## monoclinic SnLa₂Se₄ [C2/m]
r2SCAN+rVV10 shifted to the HSE06 gap results
n(0): 2.89
ε_inf: 8.33
n(589 nm): 3.58
Δn(λ → ∞): 0.156
birefringence at 589 nm: 0.419
direct absorption edge (α = 1 μm⁻¹): 1.82 eV

## orthorhombic copper silver selenide [Pnma]
HSE06 results
theoretical minimum direct energy gap: 0.83 eV
theoretical band gap including spin-orbit coupling: 0.81 eV

## tetragonal Fe₃Mn [I4/mmm]
r2SCAN results
bandwidth of hyperbolic dispersion: 0.00 eV
⟨ε2^inter⟩ (800–2500 nm): 50

## monoclinic Hf₂ScYAs₄ [P2/m]
r2SCAN results
number of electrons in occupied 4d states per Y atom: 2.2
number of electrons in occupied 3d states per Sc atom: 1.8
Sc 3d-band center vs. EF (occupied states): -3.02 eV
number of electrons in occupied 5d states per Hf atom: 2.9
number of electrons in occupied 4s states per As atom: 1.5
As 4s-band center vs. EF (occupied states): -11.77 eV

## MgIrSn [P4/nmm], 119Sn Mössbauer spectrum
r2SCAN results
δIS (Sn, rel. to CaSnO₃ or SnO₂): 1.75 mm/s
QS(Sn): 0.86 mm/s
principal EFG component Vzz at the Sn site: -10.4 ×10²¹ V/m²
ηQ(Sn): 0.00

## MgZn3S4 [Pm]
GW (G₀W₀@r2SCAN) results
theoretical minimum direct energy gap: 4.01 eV
Z factor at the valence band edge: 0.78
Z(CBM): 0.82
theoretical band gap including spin-orbit coupling: 3.99 eV
theoretical minimum vertical band gap in the presence of SOC: 3.99 eV
lab value: Zn0.75Mg0.25S (alloy, P63mc): band gap = 3.95 eV (film, 300 K, optical transmission)

## Rb3CdFe2F9 [C2]
r2SCAN+U results
electron mass 11° off the a-axis: 0.52 m₀
effective mass of electrons along the crystallographic b axis: 0.54 m₀
electron effective mass me* at 11° from the (001) normal: 0.56 m₀

## monoclinic ordered GeSe₀.₂S₀.₈ [C2/m]
r2SCAN results
modulus of rigidity (G): 46.7 GPa
Young's modulus E: 109 GPa
transverse contraction ratio: 0.16
crystallographic density Dx: 4.68 g/cm3
incompressibility K: 53.5 GPa
universal anisotropy: 0.99

## BaCaTa2O7 [Immm]
r2SCAN results
effective mass of electrons: 0.59 m₀

## Sr2CaPd [Cmcm]
r2SCAN results
worst-axis resistivity scaling figure of merit ρ0 × λ: 63.7 ×10⁻¹⁶ Ω m²

## Zr2V4Ge3C3 [C2/c]
r2SCAN results
shortest V–C distance: 2.03 angstrom
shortest Zr–C distance: 2.28 angstrom
shortest V–Ge distance: 2.66 angstrom

## hexagonal Ta₂ScB₆ [P6/mmm]
r2SCAN results
number of electrons in occupied 3d states per Sc atom: 2.1
Sc 3d-band center vs. EF (occupied states): -4.08 eV
number of electrons in occupied 5d states per Ta atom: 3.9
Ta 5d-band center vs. EF (occupied states): -4.71 eV
number of electrons in occupied 2p states per B atom: 2.5
B 2p-band center vs. EF (occupied states): -6.01 eV

## cubic NbTaTiZr [F4̄3m]
r2SCAN results
CIE 1976 lightness: 73
redness (a*): 7
CIELAB b*: -1
chroma (C*ab): 7

## monoclinic CsN₂H₆Cl [C2/c]
r2SCAN+rVV10 results
formation energy per atom: -0.73 eV atom⁻¹

## V2SiO5 [Fddd]
HSE06 results
theoretical minimum direct energy gap: 3.09 eV

## tetragonal AlGaAg₂Te₄ [I4̄]
r2SCAN+rVV10 results
effective mass of electrons: 0.13 m₀

## tetragonal InRu₂Si [P4/mmm]
r2SCAN results
ε2 at 3 eV excluding the intraband (Drude) term: 13
ε2 at 5 eV excluding the intraband (Drude) term: 6.9

## Tl2NiO4 [Ima2]
r2SCAN+U results
E(VB) − E(VB−1) in the spin channel of the valence-band maximum: 0.00 eV

## tetragonal Eu₂Sr₂P₂O [I4/mmm]
r2SCAN+rVV10 results
worst-axis resistivity scaling figure of merit ρ0 × λ: 446 ×10⁻¹⁶ Ω m²
degree of spin polarization of the current: 21 %

## orthorhombic Ir₃La₃Si₇ [Amm2]
r2SCAN results
density of electronic states at εF: 0.40 per eV per atom

## triclinic Pr₈B₇Cl₇ [P1̄]
r2SCAN results
formation energy per atom: -1.44 eV atom⁻¹

## cubic Zn₂CuTi [F4̄3m]
r2SCAN results
number of electrons in occupied 3d states per Ti atom: 3.4
Ti 3d-band center vs. EF (occupied states): -2.06 eV
number of electrons in occupied 3d states per Cu atom: 9.7
Cu 3d-band center vs. EF (occupied states): -3.76 eV
number of electrons in occupied 3d states per Zn atom: 9.9
Zn 3d-band center vs. EF (occupied states): -7.87 eV

## CaCo3V4O12 [P1]
r2SCAN+U results
E(VB) − E(VB−1) in the spin channel of the valence-band maximum: 0.12 eV

## tetragonal Zn₄Ni₂Co [I4/mmm]
r2SCAN results
formation energy per atom: -0.10 eV atom⁻¹